Simulation summary

PBE run on ordered Si₀.₅Ge₀.₅ (Pmma, orthorhombic), +1.2% uniaxial strain along [001] (remark: without LO-TO splitting) finished: highest Γ-point phonon frequency = 463 cm⁻¹ [experimental value: Si0.5Ge0.5 (diamond-type random alloy, Fd-3m): highest zone-centre phonon 490 cm⁻¹ (film, 300 K, Raman scattering)]